Calculated properties

PBEsol run on trigonal GaInNAs (P3m1), uniaxial strain ε = -1.2% along [11-20] finished: density of states within about 0.2 eV of the Fermi level = 0.122 states/eV per atom, energy relative to the unstrained cell = 0.681 meV/atom, uniaxial stress, positive in tension = -1.015 GPa
PBE+D3(BJ) run on monoclinic ordered In₀.₇₅Al₀.₂₅Sb₀.₇₅As₀.₂₅ (Pm), uniaxial strain ε = +1.2% along [010] finished: energy relative to the unstrained cell = 0.820 meV/atom, uniaxial stress, positive in tension = 0.691 GPa
PBE run on tetragonal ordered NaTa₀.₅Nb₀.₅O₃ (P4/mmm) finished: formation energy = -2.59 eV/atom
AM05 run on orthorhombic NiCoGeSi (Pmm2), +2.4% (010) biaxial strain finished: volume = 11.9 Å³/atom
PBEsol run on rhombohedral Ni₆CoMn (R-3m) finished: volume = 10.7 Å³/atom
HSE06@PBE run on Cs2NaBiI6 (Fm-3m), +1.5% biaxial strain in the (111) plane finished: theoretical band gap = 2.93 eV
MACE-MPA-0 (machine-learned potential) run on rhombohedral ordered Hg₀.₅Zn₀.₅S₀.₅Te₀.₅ (R3m) finished: volume = 28.3 Å³/atom
r2SCAN run on cubic ytterbium monosulfide (Fm-3m), same cell size and shape as YbSe finished: theoretical band gap = 0.00 eV; vs experiment: unstrained YbS (Fm-3m): band gap 1.3 eV
PBE run on Y2TaNbO8 (C2), +2.25% biaxial strain in the (010) plane finished: lattice constant a = 7.205 Å, lattice constant b = 10.88 Å, lattice constant c = 5.209 Å, density = 6.250 g/cm³, mean distance to the nearest neighbour = 1.979 Å, shortest distance from Nb to its first shell of neighbours = 1.852 Å
PBE run on CsPbBrCl2 (P4/mmm), +1.5% uniaxial strain along [001] finished: energy relative to the unstrained cell = 1.013 meV/atom, uniaxial stress, positive in tension = 0.591 GPa, hole mass (harmonic mean over directions) = 0.199 m_e
PBE run on cubic Ga₂Ge₂O₇ (Fd-3m) finished: bulk modulus = 198 GPa
GW (G0W0@LDA) run on cubic lead titanate, Pm-3m starting model finished: theoretical band gap = 2.81 eV
r2SCAN run on monoclinic ordered Cd₀.₅Zn₀.₅O (Cm), shear strain of +1.12% between the [010] and [100] directions finished: mean distance to the nearest neighbour = 2.043 Å, shortest distance from Cd to its first shell of neighbours = 2.162 Å, longest distance from Cd to its first shell of neighbours = 2.236 Å
MACE-MPA-0 (machine-learned potential) run on CuPt-ordered In₀.₅Al₀.₅P, under 0.5 GPa finished: volume = 23.4 Å³/atom
MACE-MPA-0+D3(BJ) (machine-learned potential) run on rhombohedral AlInCdO₄ (R3m) finished: formation energy = -2.09 eV/atom
PBEsol run on tetragonal Cu₂GeO₄ (I-42m) finished: density of states within about 0.2 eV of the Fermi level = 0.409 states/eV per atom
PET-MAD-S 1.6 (machine-learned potential) run on orthorhombic Mo₂WSi₆ (C222), uniaxial strain ε = -2% along [100] finished: volume = 13.1 Å³/atom
PBE run on rhombohedral ordered Ta₀.₅Nb₀.₅MnRu₂ (R-3m), -2% (0001) biaxial strain finished: volume = 14.5 Å³/atom
PBE run on SnGeSeTe (R3m), +3% uniaxial strain along [0001], other dimensions held finished: energy relative to the unstrained cell = 2.514 meV/atom, uniaxial stress, positive in tension = 0.911 GPa
LDA run on Hf2TiS3Se3 (Cm) (remark: doubtful: the gap is so narrow that the bands may be crossed or inverted) finished: theoretical smallest direct gap = 0.230 eV
r2SCAN run on trigonal In₆N₅P (P3m1), -0.8% (0001) biaxial strain finished: strain normal to the (0001) plane = 0.601 %
HSE06 run on CdZnI4, sheet finished: electron affinity = 3.72 eV
r²SCAN+rVV10 run on hexagonal cesium cobalt trichloride (P6₃/mmc), collinear AFM, moments changing sign from one (0001) plane to the next (remark: doubtful: it includes the strain energy of another functional's geometry) finished: energy relative to the ferromagnetic start = 337.4 meV per Co atom
GFN1-xTB (tight binding) run on orthorhombic Ga₃PAs₂ (Pmm2), +3% (100) biaxial strain finished: energy relative to the unstrained cell = 15.37 meV/atom, mean in-plane stress, positive in tension = 3.397 GPa